compound & space group & case & theory & remark & result & measured \\
\hline
CuZnO$_2$ & P3m1 & - & GGA-PBEsol & doubtful & net magnetization 0.04 μ_B/atom & - \\
Pd$_4$GeSi$_3$ & Pm & - & revPBE & - & formation energy per atom -0.46 eV per atom & - \\
CoNiSi$_4$ & R$\bar{3}$m & -1% biaxial strain in the (0001) plane & SCAN & - & DOS within ~0.2 eV of E$_F$ 0.166 states/eV per atom & - \\
lutetium nickel borocarbide (LuNi$_2$B$_2$C) & I4/mmm & - & WC & - & theoretical E$_g$ 0.00 eV & band gap 0 eV (a metal, no gap) \\
CuPt-ordered In$_2$PAs & - & +0.5% uniaxial strain along [0001] & GFN1-xTB (tight binding) & - & energy difference ΔE with respect to the unstrained lattice 0.141 meV/atom; axial stress under uniaxial loading (tensile positive) 0.346 GPa & - \\
MgHgS2 & R3m & - & r2SCAN meta-GGA & - & lattice parameter a 4.107 angstrom; c-axis lattice parameter 19.95 angstrom; ρ 4.939 g cm⁻³; nearest-neighbor distance averaged over all atoms 2.479 angstrom & - \\
SnZnO$_2$ & P4mm & at 1.5 GPa & PBE+D3(BJ) & - & theoretical direct band gap 1.577 eV & - \\
BaFe$_2$ZrO$_6$ & P4/mmm & - & PW91 & - & DOS within ~0.2 eV of E$_F$ 0.501 states/eV per atom; spin polarization ratio near the Fermi energy -61.73 % & - \\
Cd$_4$Zn$_2$SeS$_5$ & P3m1 & - & GGA-PBEsol & - & formation energy per atom -0.66 eV per atom & - \\
B20 AlPt & P2$_1$3 & - & r2SCAN meta-GGA & doubtful & DOS within ~0.2 eV of E$_F$ 0.157 states/eV per atom & - \\
Rh2O3(II)-type gallium oxide & - & - & GGA-PBEsol & - & theoretical E$_g$ 1.98 eV & Ga2O3 (β, monoclinic): band gap 4.6 eV (direct, approximate) \\
Hf$_3$Si$_3$N$_8$ & Imm2 & at 8 GPa & r2SCAN meta-GGA & - & maximum first-shell bond length around hafnium 2.204 angstrom; relative volume change -3.347 % & - \\